Q: What does DFT (PBEsol) give for Sb4Ta2O11 [P-1] (+1.5% biaxial strain in the (001) plane)?
A: The calculated smallest direct gap is 2.616 eV.

Task: estimate the rev-vdW-DF2 result for ordered SnS1.25Te0.75 [P3m1] (+1% uniaxial deformation along [1-100]).
Answer: density of states within about 0.4 eV of the Fermi energy 0.356 states/eV per atom, E_strained − E_unstrained 0.350 meV/atom and stress along the uniaxial loading direction (positive for tension) 0.552 GPa

Task: estimate the AM05 result for PdSn4 [Ccce] (+3% strain along the [100] axis, no transverse cell relaxation) (remark: doubtful).
Answer: density of states within about 0.2 eV of the Fermi energy 0.427 states/eV per atom

Task: estimate the r2SCAN+D3(BJ) result for MoSnS4 [Pmmn].
Answer: crystal density 4.620 g/cm3, avg. NN distance rNN 2.450 Å, lattice constant a 3.368 Å, lattice parameter b 11.88 Å, cell length c 6.162 Å and Mo-site bond length averaged over the 6 nearest neighbours 2.423 Å

Q: What does r2SCAN meta-GGA give for Pt2Al [Pnma] ((010) plane strained biaxially by -2.4%)?
A: The maximum first-shell bond length around aluminum is 2.928 Å and the lattice strain perpendicular to the (010) planes is 2.674 %.

Task: estimate the r2SCAN+D3(BJ) result for Al2STe2 [C2/m].
Answer: electron effective mass m* 0.34 m_0

Task: estimate the MACE-MPA-0 (machine-learned potential) result for GdNiO2 [P4/mmm].
Answer: elastic modulus C44 49.33 GPa, Poisson's ratio νH in the Hill approximation 0.283, vL (polycrystal) 5.657 km/s, speed of sound (shear waves, polycrystal) 3.112 km/s and θD^el 447.7 K

Q: What does r2SCAN meta-GGA give for ordered Sr0.5Ca0.5As2 [C2/m]?
A: The d_avg (As site to first-shell neighbours) is 2.614 Å.

Task: estimate the DFT (PBEsol) result for CdHg3MgSe5 [Imm2] (at a pressure of 1.5 GPa) (remark: doubtful).
Answer: extinction coefficient at 589 nm 0.911

Task: estimate the vdW-DF result for MnCoSn [Cmcm].
Answer: density of states within about 0.4 eV of the Fermi energy 0.843 states/eV per atom, spin polarisation near the Fermi level -27.13 % and largest local spin magnetic moment μ_spin 3.435 μ_B

Task: estimate the r2SCAN+SOC result for Nb10Ga7 [P-31m].
Answer: calculated energy band gap 0.00 eV

Q: What does r2SCAN meta-GGA give for Y3Ir [Cmcm] (at a pressure of 4 GPa)?
A: The maximum first-shell bond length around yttrium is 2.874 Å and the volume change is -6.026 %.

Q: What does HSE06+D3(BJ) give for AsSeF [P2_1]?
A: The electron effective mass m* is 0.51 m_0.

Q: What does rigid-ion Morse (force field) give for Sn2GeSiO8 [I-4]?
A: The lowest zone-center optical phonon frequency (negative if imaginary) is 44.80 cm⁻¹.

Q: What does DFT (PBEsol) give for GaSbO4 [C2/m] (shear strain of +2.25% between the [010] and [001] directions)?
A: The E_strained − E_unstrained is 0.903 meV/atom and the shear stress component is 1.003 GPa.

Task: estimate the HSE06 hybrid DFT result for Zr6FeHg5 [Immm].
Answer: density of states within about 0.4 eV of the Fermi energy 0.451 states/eV per atom

Task: estimate the HSE06 hybrid DFT result for Pt8Al [I4/mmm] (-3% uniaxial deformation along [001]).
Answer: density of states within about 0.2 eV of the Fermi energy 0.645 states/eV per atom

Task: estimate the r2SCAN meta-GGA result for TiGeO4 [Cmmm] (in the SnGeO4 lattice).
Answer: θD^el 730.0 K

Q: What does rVV10+SOC give for MnGa2S4 [P-3m1] (remark: not the ground state)?
A: The density of states within about 0.2 eV of the Fermi energy is 0.180 states/eV per atom, the largest local spin magnetic moment μ_spin is 4.227 μ_B and the maximum magnitude of the site-projected orbital moment is 0.004 μ_B.

Task: estimate the r2SCAN meta-GGA result for Hg7Se5Te2 [R3m] ((0001) plane strained biaxially by +0.75%).
Answer: E_strained − E_unstrained 0.813 meV/atom and average in-plane stress (tensile positive) 0.573 GPa

Task: estimate the PET-OMAD-S (machine-learned potential) result for SnSi4C [Imm2] ((001) plane strained biaxially by -1.2%).
Answer: E_strained − E_unstrained 2.296 meV/atom and average in-plane stress (tensile positive) -1.757 GPa

Q: What does MACE-MPA-0 (machine-learned potential) give for Eu2AgAuAs2 [P-6m2] (+3% uniaxial strain along [1-100], other dimensions held)?
A: The E_strained − E_unstrained is 6.719 meV/atom and the stress along the uniaxial loading direction (positive for tension) is 2.843 GPa.

Task: estimate the DFT (PBEsol) result for Rb2NiF5 [P4/mmm] (ferromagnetic).
Answer: density of states within about 0.4 eV of the Fermi energy 0.246 states/eV per atom, spin polarisation near the Fermi level 9.77 % and largest local spin magnetic moment μ_spin 0.092 μ_B

Q: What does PBEsol+SOC give for ordered TiI2.5Br0.5 [Cm]?
A: The largest local spin magnetic moment μ_spin is 0.889 μ_B and the maximum magnitude of the site-projected orbital moment is 0.049 μ_B.

Q: What does MS-B86bl give for Mg2CuGaSe4 [I-4] (at a pressure of 6 GPa)?
A: The calculated smallest direct gap is 1.672 eV.

Q: What does DFT (PBEsol) give for Sn3Sc2Se6 [P-31m]?
A: The V/N is 26.8 A^3/atom.

Q: What does DFT (PBEsol) give for KZnCl3 [Pm-3m]?
A: The Poisson's ratio νH in the Hill approximation is 0.293, the vL (polycrystal) is 4.742 km/s, the speed of sound (shear waves, polycrystal) is 2.567 km/s and the θD^el is 299.6 K.

Q: What does PBEsol+D3(BJ) give for UCdO4 [R-3m]?
A: The V/N is 12.2 A^3/atom.
As measured, UCdO4 (Cmmm) has a volume of 14.09 Å³/atom (diffraction).

Q: What does HSE06 hybrid DFT give for Cu4Si [I4/m] (+1% uniaxial deformation along [110])?
A: The V/N is 12.0 A^3/atom.

Q: What does DFT (PBEsol) give for URh2Si2 [I4/mmm] (+1.2% biaxial strain in the (110) plane)?
A: The net magnetization is 0.00 μ_B/atom.

Q: What does r2SCAN+rVV10 give for ZnSnSSe [P6_3mc]?
A: The crystal density is 4.687 g/cm3, the avg. NN distance rNN is 2.488 Å, the lattice constant a is 3.926 Å and the Zn-site bond length averaged over the 3 nearest neighbours is 2.360 Å.

Q: What does HSE06 hybrid DFT give for Pt6AgAu [P4/mmm]?
A: The density of states within about 0.2 eV of the Fermi energy is 0.576 states/eV per atom.